Formula & Symmetry & System & Functional & Remark & Result & lab value \\
\hline
Ir5Si4 & P-3m1 & - & DFT-r2SCAN & - & mean atomic volume 15.1 Å^3/atom & - \\
PtMo2O8 & C2/c & - & DFT-HSE06 & - & calculated energy gap 2.49 eV & - \\
KRh6Ga4Te2 & P4/mmm & - & r2SCAN+rVV10 & - & ΔHf -0.67 eV/atom & - \\
La5RhSb4 & P4/nmm & - & r2SCAN+rVV10 & - & density ρ 6.44 g/cm3; signed distance to the hull of all other phases (positive above) 129 meV per atom; energy of cohesion 5.06 eV/atom; total DOS at the Fermi energy 0.13 per eV per atom & - \\
Cs7SbTe2 & Immm & - & r2SCAN+rVV10 & - & ΔHf -0.96 eV/atom & - \\
SmIrIn & P-62m & - & DFT-r2SCAN & 4f moments left out & total magnetic moment per atom 0.00 Bohr magnetons per atom & - \\
TaPt2 & Immm & - & DFT-r2SCAN & - & total magnetic moment per atom 0.00 Bohr magnetons per atom & - \\
BaZr8Te9 & P-6m2 & - & DFT-r2SCAN & - & specific surface energy of the easiest face in its most favourable termination 0.53 J/m2; work function of the most stable termination of the lowest-energy surface 4.95 eV & - \\
TaW17TcS35 & Cm & - & DFT-HSE06 & - & calculated energy gap 0.62 eV & - \\
Mg2ZnO3 & Immm & (130) slab & DFT-r2SCAN & - & γ_surf 1.00 J/m2 & - \\
cubic barium ruthenium trioxide & - & - & DFT-r2SCAN & - & maximum local moment m_max 1.23 Bohr magnetons; μ0M 0.39 T; absolute spin polarisation at the Fermi level 59 %; E(lowest non-FM order) − E(FM) 24 meV per magnetic atom & saturation moment per atom 0.16 μB (3C cubic perovskite) \\
Ta2WAu & P4/nmm & - & DFT-PBEsol & - & mean atomic volume 16.9 Å^3/atom & - \\
SrLa2O4 & Fd-3m & - & DFT-r2SCAN & - & ΔHf -3.41 eV/atom & - \\
Li2BeGeS4 & I-4 & - & DFT-r2SCAN & - & splitting between the lowest and next conduction bands at the conduction band minimum 1.00 eV; closest approach in energy of the top valence band to the next lower band around the VBM 0.19 eV; lowest hole effective mass in any crystal direction 0.68 m₀; effective hole mass mh* along the direction of largest mass 1.02 m₀; magnitude of the exchange splitting of the valence band edge 0.00 eV; VB1–VB2 splitting at the VBM 0.25 eV & - \\
Rb2HgCd2Te4 & Ibam & - & r2SCAN+rVV10 & - & total magnetic moment per atom 0.00 Bohr magnetons per atom & - \\
MgGeV2O8 & P1 & (001) slab & DFT-r2SCAN & may be polar & γ_surf 0.72 J/m2 & - \\
Ag2Ga2Te3Se & C2 & - & DFT-HSE06 & - & valence band complexity factor Nv*K* from HSE06 0.9; smallest principal hole effective mass (HSE06) 0.25 m₀; HSE06 hole effective mass along the heaviest direction 0.59 m₀; minimum vertical separation between the two highest valence bands near the VBM (HSE06) 0.12 eV; assured hole complexity factor calculated with the HSE06 hybrid functional 0.9; assured m*_DOS,h (HSE06) 0.35 m₀ & - \\
CsBa3(CN2)(N3)F4 & Cmme & - & r2SCAN+rVV10 & - & ΔHf -2.15 eV/atom & - \\
Al2Ti2Se4S3 & P-3m1 & (0001) slab & vdW-DF3-opt2 & - & γ_surf 0.15 J/m2 & - \\
dibismuth tritelluride (Bi2Te3) & P-31c & (0001) slab & r2SCAN+D4 & - & IP 5.46 eV & Bi2Te3 (R-3m): ionisation energy 5.3 eV (photoemission threshold) \\
Mg3AsP & P3m1 & - & r2SCAN+rVV10 & - & modulus of elasticity in shear 28 GPa; E 74 GPa & - \\
Sc3RhS6 & R3 & - & r2SCAN+rVV10 & - & mean atomic volume 19.7 Å^3/atom & - \\
Ni14Pd2B & I4/mmm & - & DFT-r2SCAN & - & ΔHf 0.04 eV/atom & - \\
Pb3ZrO8 & C2/c & - & DFT-HSE06 & - & total magnetic moment per atom 0.00 Bohr magnetons per atom & - \\
MgAlB4 & P6/mmm & (10-13) surface & r2SCAN+rVV10 & - & work function 4.00 eV & - \\
Mg4N2S & Pnma & - & r2SCAN+rVV10 & - & density ρ 2.88 g/cm3; signed distance to the hull of all other phases (positive above) 45 meV per atom; energy of cohesion 3.97 eV/atom & - \\
Er2RhSi3 & P63/mmc & (11-22) slab & DFT-r2SCAN & - & γ_surf 1.53 J/m2 & - \\
Ga2Al2Si11C11O6 & P3m1 & - & G0W0@r2SCAN & - & calculated G₀W₀ gap 2.94 eV & - \\
Hg10GeTcSe4S8 & P1 & - & r2SCAN+rVV10 & - & total magnetic moment per atom 0.00 Bohr magnetons per atom & - \\
Ba5Ru6O24 & P-1 & - & DFT-r2SCAN & - & density ρ 4.51 g/cm3; signed distance to the hull of all other phases (positive above) 37 meV per atom; energy of cohesion 4.95 eV/atom; total DOS at the Fermi energy 0.22 per eV per atom & - \\
Sc2CoGa & Fm-3m & spin-unpolarized & DFT-r2SCAN & - & calculated energy gap 0.00 eV & - \\
Li6MgO4 & Fd-3m & (110) slab & DFT-r2SCAN & - & γ_surf 0.88 J/m2 & - \\